We ran WC on a (100)-oriented surface of epsilon-InAu$_{3}$ (thickness t = 9.4 Å) (remark: doubtful: it includes the strain energy of another functional's geometry) and found that its surface formation energy is 0.84 J/m².

We ran DFT (PBEsol) on Pt$_{3}$V (Pm$\bar{3}$m) and found that its atomic volume is 14.5 A^3/atom. Experimentally, it has a volume of 14.49 Å³/atom (diffraction).

When a (110)-oriented surface of germanium(IV) selenide (GeSe$_{2}$) (I$\bar{4}$2d) (thickness t = 8.6 Å) is calculated with DFT (PBE), the conduction band minimum below the vacuum level is 4.62 eV.

When a (110)-oriented surface of Al$_{2}$CaC$_{2}$ (P2/m) (thickness t = 10.0 Å) is calculated with r2SCAN+D3(BJ), the electronic DOS in a window of about ±0.2 eV centered on the Fermi energy is 0.196 states/eV per atom.

We ran DFT-LDA on Al$_{2}$GaInN$_{4}$ (Pm) and found that its atomic volume is 11.6 A^3/atom.

We ran PET-OMat-S (machine-learned potential) on Ta2WMo2 (Cm) and found that its G$_{VRH}$ is 79.70 GPa and its E$_{Hill}$ is 214.7 GPa.

We ran DFT (PBE) on Sc3AlGaN5 (Imm2) and found that its ΔH$_{f}$ is -1.32 eV/atom.

We ran DFT (PBE) on the (100) surface of SnSi (Pmma) (10.5 Å film, hydrogen-capped) and found that its ionisation energy is 4.52 eV.